First-principles data

compound	space group	system	theory	remark	computed band gap [eV]	lab value
Hf$_3$ZrO$_8$	P$\bar{4}$2m, #111	-	GLLB-SC	-	7.68	-
InAl$_5$P$_2$As$_4$	Pmm2, #25	-	PBE0@PBE	-	2.51	-
Li$_2$TeO$_3$	Cc, #9	+1% biaxial strain in the (100) plane, other dimensions held	PBE0@PBE	-	4.56	-
RbMgHBr$_2$	Pmmm, #47	-	PBEsol0	-	5.80	-
MgZn4O5	Imm2	-1.2% uniaxial strain along [010]	PBEsol	-	0.99	Mg0.2Zn0.8O (wurtzite, P63mc): band gap 3.58 eV (film, 300 K, UV-Vis transmittance and reflectance)
Sc$_2$PCl$_2$Br	P2/m, #10	-	HSE06	-	2.12	-
AlB$_7$P$_8$	Pmm2, #25	-	HSE06@PBE	-	1.00	-
LiBi$_2$NbO$_6$	Pm, #6	+3% biaxial strain in the (010) plane	HSE06@PBE	-	3.56	-
Ge	-	-	PBEsol	-	0.00	-
PbSb$_2$O$_6$	P$\bar{3}$1m, #162	-	HSE06	-	3.15	band gap 3.54 eV (powder, UV-vis diffuse reflectance)
WMoN2	Imm2	+1.6% biaxial strain in the (010) plane	r²SCAN	-	0.00	-
K$_2$Ge$_2$Se$_5$	P2$_1$/m, #11	+2.25% shear strain between [001] and [010]	PBE0	doubtful: the k-points may have missed a band edge, or a crossing of bands	3.54	-
GeSi$_5$N$_8$	Pm, #6	-1.5% biaxial strain in the (001) plane	HSE06@PBE	-	5.58	-
SnSi$_3$O$_8$	C2/m, #12	+0.5% biaxial strain in the (100) plane	WC	-	2.81	-
Ca$_2$Mg$_4$AsBi$_3$	Cm, #8	-1.2% uniaxial strain along [001]	HSE06@PBE	-	1.04	-
Li$_2$NbBiO$_6$	R$\bar{3}$, #148	-	PBE0@PBE	-	3.53	-
FeCo3	Cmmm	-	revTPSS	-	0.00	-
CuGaSi	F$\bar{4}$3m, #216	-	r²SCAN	-	0.00	-
OsAl$_2$	I4/mmm, #139	-0.8% biaxial strain in the (001) plane	HSE06+D3(BJ)+SOC	doubtful: the step to a band edge, which was taken from another method's bands, may not hold here	1.15	-
Ge$_3$Si$_3$N$_8$	R3, #146	-	PBE0@PBE	-	5.33	-
ZrTiN2	P-6m2	-0.75% biaxial strain in the (0001) plane	PBEsol	-	0.00	-
Sr$_2$PdO$_3$	Immm, #71	+2.4% biaxial strain in the (001) plane	HSE06@PBE	-	1.89	-
Mg6S4SeTe	P3m1	-	HSE06+D3(BJ)-ATM	-	2.10	-
InGaAl₂AsSb₃	No. 6	-	r²SCAN	-	0.42	-
Hf$_4$Zr$_3$N$_7$	R$\bar{3}$m, #166	+1% uniaxial strain along [0001]	PBEsol	-	0.00	-
SnCO$_4$	I$\bar{4}$, #82	-2.4% biaxial strain in the (001) plane	r²SCAN	-	3.15	-
Hf$_2$ZrSiS$_8$	Cm, #8	-	HSE06@PBE	-	1.92	-
PtS$_2$	-	two-dimensional (2D) nanosheet	PBEsol	-	1.78	-
RuCo2Cu	Imm2	-4.5% uniaxial strain along [010]	PBE	-	0.00	-
MgSiN2	R3m	+3% biaxial strain in the (0001) plane, other dimensions held	LDA	-	1.46	unstrained MgSiN2 (Pna21): band gap 5.6 eV (X-ray emission and absorption)
Cu$_2$In$_2$S$_3$Se	C2, #5	+1% uniaxial strain along [010], other dimensions held	r²SCANh+D4	-	0.90	CuInS1.5Se0.5 (alloy, I-42d): band gap 1.3 eV (film, spray pyrolysis)
LiBS$_2$	R3m, #160	-	AM05	-	0.82	-